Calculated properties

HSE06 gives the (001) surface of CaCO3 (P-1) (ending in O over CaC, from the bulk band edges) a CBM depth below vacuum of 0.97 eV.
HSE06 gives the (011) monoclinic MoTe$_{2}$O$_{7}$ surface (P2$_{1}$/c, monoclinic) (a half-occupied layer of O termination above Te, from the bulk band edges) a CBM depth below vacuum of 4.47 eV.
r2SCAN+rVV10 predicts that the (0001) surface of tungstenite (WS$_{2}$) (P6$_{3}$/mmc, hexagonal) (S termination above W, from the bulk band edges) has a CBM depth below vacuum of 4.08 eV. In experiments on WS2 (R3m), the electron affinity is 3.62 eV (film, 1 layer, inverse photoemission with UPS).
r2SCAN predicts that the (010) monoclinic KCa(NH$_{2}$)$_{3}$ surface (P2$_{1}$/c, monoclinic) (H termination above KNH$_{3}$, from the bulk band edges) has a CBM depth below vacuum of 0.99 eV.